Calculated properties

Crystal, Symmetry, Theory, Cell volume per atom [Å³/atom], observed
ZrRb2Br6, Fm-3m, r2SCAN+rVV10, 33.1, -
AlMgSc3, Cmcm, r²SCAN, 21.8, -
Ho3ScO6, Ia-3, HSE, 13.9, -
Nb5ZrC5, C2/m, GGA-PBEsol, 12.2, -
Y3GeSe2, Immm, r2SCAN+rVV10, 24.3, -
Sc6Sb5Te, C2/m, r2SCAN+rVV10, 25.1, -
MoBiO4, P21/c, r2SCAN+rVV10, 13.5, -
PtFe3Sb8, P2/m, r²SCAN, 21.7, -
UNa2GeO6, P42/m, r2SCAN+rVV10, 13.8, -
Ba3Ca4Au4, Immm, r2SCAN+rVV10, 32.4, -
Hf3UN4, R-3m, r²SCAN, 12.3, -
ordered RhGa0.5Al0.5, Fm-3m, r²SCAN, 13.3, -
cubic TiSrO3, -, r²SCAN, 11.9, volume = 11.85 Å³/atom (diffraction)
half-Heusler PdYSb, -, r2SCAN+rVV10, 23.4, -
Sc16Pt15FeO56, C2/m, r²SCAN, 10.9, -
Fe4ZrY, F-43m, r²SCAN, 15.8, -